Simulation summary

MoSi4Ti2Zr [Pmmm] | WC | volume per atom 15.2 Å^3/atom
CdHgSSe [P3m1], uniaxial strain ∥ [0001]: -0.8% | PBEsol | volume per atom 26.8 Å^3/atom
wurtzite GaN [P6_3mc], pressure: 10 GPa | PBEsol | density ρ 6.419 g/cc | mean nearest-neighbour distance 1.914 Å | shortest distance between gallium and a neighbouring atom 1.914 Å; vs expt.: GaN (hexagonal, P63mc) at ambient pressure: density = 6.1 g/cm³ (293 K)
chalcopyrite GeP2Zn [I-42d], +1.5% [001] uniaxial strain, lateral dimensions fixed | PBEsol | static dielectric constant κ 14.1; vs expt.: unstrained GeP2Zn (chalcopyrite, I-42d): static permittivity = 11.48
LiBr [P63/mmc], -3% biaxial strain in the (10-10) plane, other dimensions held | PBE+SOC | strain energy 7.949 meV atom⁻¹ | average in-plane stress (tensile positive) -2.192 GPa
ordered Sn0.25Si0.75C [Amm2], uniaxial strain ∥ [100]: +1.6% | GFN1-xTB (tight binding) | lowest optical phonon frequency at Γ (imaginary shown as negative) 138.9 cm^-1
ordered Cs0.5Rb1.5Se3 [Cm], (001)-plane biaxial strain: -4.5% | LDA | effective mass of electrons 0.50 mₑ
HfZrO4 [Pc] | LDA | calculated band-gap energy 3.94 eV
ordered Sr0.5Ca0.5O [P-6m2] | GLLB-SC | m_h* (harmonic average over directions) 1.054 mₑ
Al6TaW [C2/m] | PBEsol | ΔH_f -0.22 eV/atom
LaLuO3 [P3m1], +1.5% biaxial strain in the (0001) plane | GW (G0W0 from PBE) (remark: doubtful: the result may have an error that comes from the set-up or the analysis) | calculated lowest direct band-gap energy E_dir 5.480 eV; vs expt.: LaLuO3 (Pnma): optical gap = 5.6 eV (at an unstated temperature, on a single crystal)
Be12Ti [I4/mmm] | PBEsol | density ρ 2.351 g/cc | mean nearest-neighbour distance 2.152 Å | lattice constant a 7.297 Å | length of lattice vector c 4.140 Å | average of the 20 shortest interatomic distances from the Ti site 2.666 Å; vs expt.: density = 2.26 g/cm³ (X-ray density), a = 7.36, c = 4.195 Å (ThMn12 type)